CuFe<sub>3</sub> in P4/mmm, #123, on the lattice of Fe3Ir by PBEsol -> net moment 1.91 μB/atom
Bi<sub>2</sub>GdO<sub>4</sub>Cl in P4/mmm, #123, -3% biaxial strain in the (001) plane, other dimensions held by HSE06 -> theoretical band gap 2.61 eV; vs experiment: unstrained Bi2GdO4Cl (P4/mmm): band gap 2.34 eV (powder, diffuse reflectance)
SnCdCu<sub>2</sub>Te<sub>4</sub> in Ama2, #40 by r2SCAN -> density 5.963 g/cm³, mean distance to the nearest neighbour 2.647 Å, lattice constant a 8.776 Å, lattice constant b 8.829 Å, lattice constant c 12.49 Å, mean distance from the Sn site to its 4 nearest neighbours 2.825 Å; vs experiment: SnCdCu2Te4 (tetragonal, I-42m): density 6.1318 g/cm³ (calculated from lattice parameters, X-ray diffraction)
Al<sub>2</sub>Au<sub>2</sub>Ba in C2/m, #12, at 0.5 GPa by rMS-RPBEl -> density of states within about 0.2 eV of the Fermi level 0.605 states/eV per atom